Computed values

Compound, Symmetry, Case, Theory, Remark, Result, expt.
nickel bromide, R-3m, "two-dimensional structure, 3-layer stack", r2SCAN+rVV10, -, highest spin magnetic moment among all atomic sites 1.537 μB, -
B1 lead telluride, -, "(1 1 0) face, 11.4 Å thick layer", HSE06@PBE, -, ionisation energy 4.7 eV, PbTe (Fm-3m): ionisation energy = 5 eV (photoemission threshold)
CuZnO2, P3m1, "neutral vacant O site (next to 3 Cu and 1 Zn), 36 atoms/cell", GGA-PBEsol, -, density of states N(E) averaged over approximately EF ± 0.4 eV 0.541 states/eV per atom, -
Li4Ag2PbBi, R3m, "(11-20) surface, 9.4 Å film", GGA-PBEsol, -, mean nearest-neighbour (NN) spacing 2.758 Å; film thickness measured between the outermost atomic centers 7.774 Å; minimum interatomic distance 2.701 Å, -
Y2CN3Br, Cmmm, "O incorporated on the N sublattice (next to 1 C), 8.33% O doping", DFT-LDA, "doubtful: the moment doesn't fit the electron count, so bands are partly filled on this k-mesh", calculated largest energy gap near the Fermi level 1.516 eV; calculated E_LUMO − E_HOMO 0.000 eV, -
FeNi6, C2/m, -, PET-OMat-S (machine-learned potential), -, Voigt–Reuss–Hill shear modulus 92.63 GPa; modulus of elasticity (Hill average) 235.1 GPa; Voigt-Reuss-Hill Poisson ratio ν_VRH 0.269; longitudinal acoustic velocity (polycrystalline average) 5.744 km/s; polycrystalline shear wave velocity 3.228 km/s; ΘD (elastic) 482.5 K, -
L12 TiZn3, Pm-3m, "(111) surface, 8.9 Å film", GGA-PBEsol, -, mean nearest-neighbour (NN) spacing 2.615 Å; film thickness measured between the outermost atomic centers 6.817 Å; minimum interatomic distance 2.598 Å, -
WC-type tantalum carbide, P-6m2, -, GGA-PBEsol, doubtful: it includes the strain energy of another functional's geometry, ΔEf -0.2 eV atom⁻¹, TaC (Fm-3m): formation enthalpy = -34.6 kcal/mol (298 K)
PdNiGe, Pmn21, "(1 0 0) face, 3.9 Å thick layer", MACE-MPA-0 (machine-learned potential), -, γ_surf 1.3 J m⁻², -
Fe4CoPtNi2, P4/mmm, -, GGA-PBE, -, density of states N(E) averaged over approximately EF ± 0.4 eV 0.853 states/eV per atom; degree of spin polarisation around EF -38.72 %; highest spin magnetic moment among all atomic sites 2.642 μB, -
C49 HfSi2, Cmcm, "(001) surface, 9.1 Å film", r²SCAN, doubtful: it includes the strain energy of another functional's geometry, γ_surf 1.6 J m⁻², -
ordered PtS0.25Se1.5Te0.25, P3m1, "Cl incorporated on the Se sublattice (site 3 of 6), sublattice concentration 1/24", GFN1-xTB (tight binding), -, density of states N(E) averaged over approximately EF ± 0.4 eV 0.364 states/eV per atom, -
Ge4STeSe2, Pm, -, rVV10, -, bulk modulus 28 GPa, -
MoSSe, P-6m2, -, DFT-LDA, -, calculated largest energy gap near the Fermi level 0.578 eV; calculated E_LUMO − E_HOMO 0.578 eV, "MoSSe (Janus 1H monolayer, P3m1): optical gap = 1.75 eV (monolayer, 77 K, photoluminescence)"
WMnAs, P4/nmm, "(1 0 0) face, 7.5 Å thick layer", GGA-PBE, doubtful, density of states N(E) averaged over approximately EF ± 0.2 eV 1.143 states/eV per atom, -
FeCoNi, I4mm, "(1 0 0) face, 3.7 Å thick layer", r²SCAN, doubtful: it includes the strain energy of another functional's geometry, γ_surf 2.5 J m⁻², -